DFT results

Calculations on rhombohedral InAl$_{3}$(BO$_{3}$)$_{4}$ [R32] with DFT (r2SCAN) yield a net magnetic moment of 0.00 μB per atom.
With DFT (r2SCAN), we obtain for tetragonal SrZnH$_{4}$ [I4$_{1}$/a] a change of the mean refractive index with pressure of 12.00 10⁻³ per GPa, a largest acousto-optic figure of merit for longitudinal sound of 12.4 10⁻¹⁵ s³/kg and a largest Brillouin figure n⁷p²/ρv of 210 10⁻⁹ m² s/kg.
Calculations on Li3ScSb2 [P-3m1] with DFT (r2SCAN) yield a volume of 19.8 Å³ per atom.
Calculations on ZrCu2Be [Fm-3m] with DFT-PBE yield a density of 6.77 g/cm³, an energy above competing phases of 124 meV/atom, a cohesive energy of 4.34 eV/atom and a states at Fermi level of 0.33 per eV per atom.
Measurements on ZnS (phase not stated) find a formation enthalpy of -202.9 kJ/mol (298.16 K). Calculations on ZnS [P3m1] with DFT (r2SCAN) yield a formation energy of -0.98 eV per atom.
With a learned potential, Reuss's bound at 300 K, on a structure that the potential relaxed and DFT didn't, we obtain for orthorhombic LiNi$_{2}$CrO$_{4}$ [Cmmm] a Reuss bulk modulus at 300 K by a learned potential of 171 GPa.
Calculations on cubic K$_{2}$Ba$_{2}$O$_{3}$ [I2$_{1}$3] with DFT (r2SCAN) yield a density of 4.62 g/cm³, an energy above competing phases of 50 meV/atom and a cohesive energy of 4.07 eV/atom.
Experiment gives CdC2O4 (P21/c) a volume of 11.66 Å³/atom (293 K, diffraction). With r²SCAN+rVV10, we obtain for CdC2O4 [P21/c] a volume of 11.4 Å³ per atom.
Calculations on hexagonal NaZrMnH$_{6}$ [P6$_{3}$mc] with DFT (r2SCAN) yield a formation energy of -0.31 eV per atom.
Calculations on delafossite CuScO$_{2}$ [R$\bar{3}$m] with DFT (r2SCAN) yield an electronic permittivity of 5.53.
Calculations on tetragonal Na$_{4}$RhH$_{4}$ [I4/m] with r²SCAN+rVV10, from the optical spectrum yield a plasma energy of the free electrons of 3.40 eV.
Calculations on orthorhombic CaCdSn$_{2}$O$_{6}$ [Imm2] with hybrid DFT (HSE06) yield a computed least direct gap of 3.30 eV, a density of 6.54 g/cm³ and an energy above competing phases of 44 meV/atom.
Calculations on Na2ZnCl4 [I-42m] with DFT (r2SCAN) yield a static dielectric constant of 6.1.
With DFT (r2SCAN), we obtain for NbN2 [P-6m2] a net magnetic moment of 0.00 μB per atom.
Calculations on orthorhombic Nd$_{3}$NbO$_{7}$ [Cmc2$_{1}$] (temperature: 300) with DFT (r2SCAN) yield a lattice thermal conductivity in its best direction at 300 K by the Boltzmann equation in r2SCAN of 3.01 W/(m K), a mean lattice thermal conductivity with one isotope of each element at 300 K by the Boltzmann equation in r2SCAN of 2.32 W/(m K), a share of the heat-carrying phonons' scattering that is by four-phonon collisions at 300 K by the Boltzmann equation in r2SCAN of 14 % and a free path beyond which half of the heat is carried at 300 K by the Boltzmann equation in r2SCAN of 12.3 nm.
Calculations on hexagonal Li$_{8}$CuN$_{3}$ [P6/mmm] with r²SCAN+rVV10 yield a density-of-states mass of the electrons of 0.72 mₑ, an electron mass in the lightest direction of 0.23 mₑ, an electron mass in the heaviest direction of 0.34 mₑ, an electrons' distance to the next band at their edge of 1.68 eV, a density-of-states mass of the holes of 2.46 mₑ and a hole mass in the lightest direction of 0.52 mₑ.